Computed values

Q: What does PBEsol give for LiGaSe2 (P-4m2)?
A: The formation energy is -0.9 eV/atom.

Task: estimate the HSE06 result for rhombohedral Sn2InN (R-3m).
Answer: formation energy 0.4 eV/atom

Task: estimate the r2SCAN result for WTaSi2 (P-6m2) (on the lattice of WMoSi2).
Answer: resistivity times mean free path, ρλ (in the basal plane) 10.60 10⁻¹⁶ Ω m² and resistivity times mean free path, ρλ (along c) 10.29 10⁻¹⁶ Ω m²

Q: What does PBEsol give for orthorhombic La3NAs2 (Immm)?
A: The bulk modulus is 81 GPa.

Task: estimate the PBE0 result for orthorhombic RbO2Cl (Cmcm) (+5.4% [001]/[100] shear strain).
Answer: computed band gap 5.0 eV

Task: estimate the HSE06 result for tetragonal Al5P4As (I-4m2).
Answer: computed smallest direct gap 2.359 eV

Q: What does Stillinger-Weber (force field) give for monoclinic Cd3ZnSe3Te (Cm) (under uniaxial strain of +0.75% in the [100] direction)?
A: The lowest optical phonon at the zone centre (negative if imaginary) is 65.46 cm⁻¹.

Task: estimate the HSE06+D3(BJ) result for orthorhombic SbSF (Pnma).
Answer: highest zone-centre vibration of the computed cell 372.1 cm⁻¹

Q: What does PET-OMAD-S (machine-learned potential) give for monoclinic Be2Cd2ZnHgS6 (Cm)?
A: The volume is 20 Å³/atom.

Task: estimate the PBEsol result for triclinic Zn3V2O8 (P-1).
Answer: lowest optical phonon at the zone centre (negative if imaginary) 61.70 cm⁻¹

Task: estimate the vdW-DF2 result for LuAgSe2 (P2/m) (remark: doubtful: it includes the strain energy of another functional's geometry).
Answer: formation energy -1.1 eV/atom

Task: estimate the HSE06 result for InGa2P3 (P3m1) (+1.6% biaxial strain in the (0001) plane).
Answer: computed band gap 1.7 eV

Q: What does r2SCAN give for orthorhombic Cd2HgZnSe3S (Pmm2) (remark: without LO-TO splitting)?
A: The highest zone-center phonon frequency is 265 cm-1.

Task: estimate the SevenNet-0 (machine-learned potential) result for hexagonal SrAu3Ag2 (P6/mmm).
Answer: lowest optical phonon at the zone centre (negative if imaginary) -30.13 cm⁻¹

Task: estimate the SOGGA result for MgLa2Y (P4mm) (-1.6% biaxial strain in the (001) plane).
Answer: lowest optical phonon at the zone centre (negative if imaginary) 68.92 cm⁻¹

Task: estimate the r2SCAN+rVV10 result for omega-Fe (P6/mmm).
Answer: volume 12 Å³/atom
In the lab, Fe (Im-3m) shows a volume of 11.64 Å³/atom (10 K, diffraction).

Q: What does HSE06 give for tetragonal TaPt3Zn2 (P4/mmm)?
A: The lowest optical phonon at the zone centre (negative if imaginary) is 57.65 cm⁻¹.

Q: What does LDA give for Cd3MgSeTe3 (R3m)?
A: The mean electron effective mass is 0.06 m_e.

Task: estimate the MACE-MPA-0 (machine-learned potential) result for rhombohedral CoCr2SnO6 (R3).
Answer: shear modulus (Hill average) 73.50 GPa, Young's modulus (Hill average) 193.5 GPa, elastic constant C11 282.7 GPa, elastic constant C12 139.9 GPa, elastic constant C13 125.1 GPa and elastic constant C33 242.8 GPa

Task: estimate the r2SCAN result for hexagonal Ti2MoC2Si (P-6m2).
Answer: phonon-limited resistivity at 300 K 61 μΩ cm

Task: estimate the TM result for Cs3PS3 (R3m) (-0.75% uniaxial strain along [1-100]).
Answer: volume 32 Å³/atom

Q: What does MACE-MPA-0+D3(BJ) (machine-learned potential) give for tetragonal Ba2ScAgO4 (P4/mmm) (remark: without LO-TO splitting)?
A: The highest zone-center phonon frequency is 561 cm-1.

Q: What does PBEsol give for tetragonal NaAlSe2 (I-42d)?
A: The lowest optical phonon at the zone centre (negative if imaginary) is 55.75 cm⁻¹, the mean electronic relative permittivity is 4.868, the long-wavelength refractive index (mean over directions) is 2.206 and the birefringence (extraordinary less ordinary index) is -0.004.

Q: What does HSE06 give for rock-salt TaC (Fm-3m) (ε_biax = -1% in the (110) plane)?
A: The computed band gap is 0.0 eV.

Task: estimate the MACE-MPA-0 (machine-learned potential) result for RuGe (P6/mmm) (remark: without LO-TO splitting).
Answer: highest zone-center phonon frequency 267 cm-1

Task: estimate the DD-r2SCANH result for tetragonal K2Ca2PAs (P4mm).
Answer: computed band gap 2.9 eV

Task: estimate the LDA result for cubic Cs2SiH6 (Fm-3m).
Answer: mean electron effective mass 0.41 m_e

Task: estimate the HSE06+D3(BJ) result for cubic SiSe2 (Pa-3).
Answer: computed band gap 0.0 eV
When SiSe2 (phase not stated) is measured, the band gap is 2.4 eV.

Task: estimate the r2SCAN result for orthorhombic V2MoSi (Ama2) (remark: doubtful).
Answer: electron-phonon coupling constant λ 0.339 and electrons' mean free path at 300 K 3.630 nm

Q: What does PET-OMat-S (machine-learned potential) give for In2GaN2As (P3m1)?
A: The shear modulus (Hill average) is 29.53 GPa, the Young's modulus (Hill average) is 79.32 GPa, the elastic constant C11 is 123.4 GPa, the elastic constant C12 is 62.53 GPa, the elastic constant C13 is 57.68 GPa and the elastic constant C33 is 159.5 GPa.

Q: What does r2SCAN give for trigonal SrMn2P2 (P-3m1) (remark: doubtful: it relaxed to a cell whose proportions differ from the given one's by over 8%; without LO-TO splitting)?
A: The highest zone-center phonon frequency is 274 cm-1.

Q: What does r2SCAN give for BaPdBiO6 (P312) (remark: without LO-TO splitting)?
A: The highest zone-center phonon frequency is 599 cm-1.